DFT results

1. FrKF2 (R-3m): DFT (r2SCAN) density 5.248 g/cm³, mean distance to the nearest neighbour 2.810 Å, lattice constant a 4.057 Å, lattice constant c 19.98 Å, mean distance from the F site to its 6 nearest neighbours 2.881 Å
2. Ge2Sn3 (R3m): DFT (PBEsol) volume 29.9 Å³ per atom
3. weberite-type La3TaO7, uniaxial strain ε = -1% along [100]: DFT (PBEsol) energy relative to the unstrained cell 0.803 meV/atom, uniaxial stress, positive in tension -1.738 GPa
4. TaNb2C (P63/mmc): hybrid DFT (HSE06) formation energy -0.35 eV per atom
5. YMnSi (P4/nmm): hybrid DFT (HSE06) computed band gap 0.00 eV
6. ZrPbO4 (I41md): DFT (PBEsol) hole mass (harmonic mean over directions) 1.860 m_e, shear modulus (Hill average) 66.73 GPa, Young's modulus (Hill average) 177.1 GPa, elastic constant C11 334.1 GPa, elastic constant C12 9.10 GPa
7. Nb3Ru (P4/mmm): hybrid DFT (HSE06) (remark: doubtful: it includes the strain energy of another functional's geometry) formation energy -0.32 eV per atom
8. W6Pb2GeP3 (Cmm2): PET-OMAD-S (machine-learned potential) formation energy 0.15 eV per atom
9. LaInO3 (R-3c): TASK computed band gap 4.55 eV
10. LN-type zinc tin trioxide, under biaxial strain of +3% in the (11-20) plane: r2SCAN+D3(BJ)-ATM volume 11.6 Å³ per atom
11. rock-salt burnt lime (Fm-3m): SCAN volume 13.8 Å³ per atom; vs expt.: volume 13.94 Å³/atom (298 K, diffraction)
12. HgSn2ZnTe4 (C2/m): r2SCAN+SOC (remark: doubtful: it includes the strain energy of another functional's geometry) formation energy -0.20 eV per atom